Computed values

Crystal & Space group & Case & measured & Method & Volume per atom [A^3/atom] \\
\hline
SrSnS3 & Pm-3m & at 12 GPa & - & vdW-DF-cx & 22.2 \\
TiAu4 & I4/m, No. 87 & - & - & LDA & 16.2 \\
Zn5HgTe6 & P1, No. 1 & - & - & PBEsol & 26.0 \\
Al4CN2O & I-42m, No. 121 & - & - & B3LYP & 10.9 \\
TiRu2Si & Fm-3m, No. 225 & - & - & r²SCAN & 13.3 \\
CaTiPb2O6 & P4mm, No. 99 & ε_biax = +0.75% in the (001) plane & - & PBEsol & 13.9 \\
TaReGe & P-62m, No. 189 & - & - & HSE06 & 15.3 \\
β-MoGe2 & I4/mmm, No. 139 & ε_biax = +1.2% in the (100) plane & unstrained MoGe2 (Pnma): volume = 15.65 Å³/atom (diffraction) & SG4 & 15.0 \\
KNa2YCl6 & R3, No. 146 & ε_biax = -3% in the (0001) plane & - & PBEsol & 26.8 \\
SrTa2O6 & P-31m & +1.2% biaxial strain in the (10-10) plane & unstrained SrTa2O6 (Pnma): volume = 13.12 Å³/atom (diffraction) & MS0 & 14.8 \\
NpTe & Fm-3m & - & - & HSE06 & 30.3 \\
Mg4Hg2STe5 & P3m1, No. 156 & at 1 GPa & - & r²SCAN & 25.4 \\